DFT results

Crystal  Symmetry  Case  Theory  Volume [Å³ per atom]  expt.
rhombohedral YInS2  R-3m, No. 166  -  r2SCAN+rVV10  25.3  -
monoclinic ZrO2  P21/m, No. 11  -  r²SCAN  11.9  ZrO2 (P21/c): volume = 11.70 Å³/atom (diffraction)
monoclinic Ta7Ni18Pd3  P21/m, No. 11  -  r²SCAN  12.5  -
chalcopyrite CdGeP2  -  -  r²SCAN  22.5  volume = 22.15 Å³/atom (diffraction)
trigonal Al35N36H3  P3m1, No. 156  -  r²SCAN  10.2  -
cubic In2Ge2O7  Fd-3m, No. 227  -  r²SCAN  10.5  In2Ge2O7 (C2/m): volume = 12.54 Å³/atom (diffraction)
orthorhombic Sc2Nb3Si4  Pnma, No. 62  -  r²SCAN  16.8  -
orthorhombic Mn2AlO6  Pbcn, No. 60  -  r²SCAN  8.9  -
tetragonal Hf2Zr2TiSi4  P41212, No. 92  -  r²SCAN  17.4  -
triclinic Mo9O23F8  P1, No. 1  -  r2SCAN+U+rVV10  14.2  -
monoclinic CuCdZnTe3  Cm, No. 8  -  r2SCAN+rVV10  28.7  -
tetragonal Ti2CuSb3  P-4m2, No. 115  -  r²SCAN  19.8  volume = 22.18 Å³/atom (diffraction)
K2Ba3Hf2O5ClF5  P4/nmm  -  r2SCAN+rVV10  17.2  -
cubic Zr6TaAlC8  Fm-3m, No. 225  -  r²SCAN  12.5  -
tetragonal SiTe2  I-42d, No. 122  -  r²SCAN  69.0  -
orthorhombic Ti4GeSi7  I212121, No. 24  -  r²SCAN  14.2  -
rhombohedral CaZnMn2N4  R3m, No. 160  -  r²SCAN  10.4  -
monoclinic Na3Li4SrAg2Mg2Te8  Pm, No. 6  -  r²SCAN  28.9  -
rhombohedral Bi3Sb2Se2  R-3m, No. 166  -  r2SCAN+D4  30.4  -
NaTbMgZr2B5  R-3m  -  r2SCAN+rVV10  14.6  -
tetragonal CsKSi2  I41/acd, No. 142  -  r2SCAN+rVV10  33.4  -
rhombohedral Li3Ca3Y3Mg17Zn3  R3m, No. 160  NM calculation  r²SCAN  23.6  -
orthorhombic TlOCl  Pmmn, No. 59  -  optB86b-vdW  21.4  -
Be2GeSiAs4  I-4  -  HSE06  19.3  -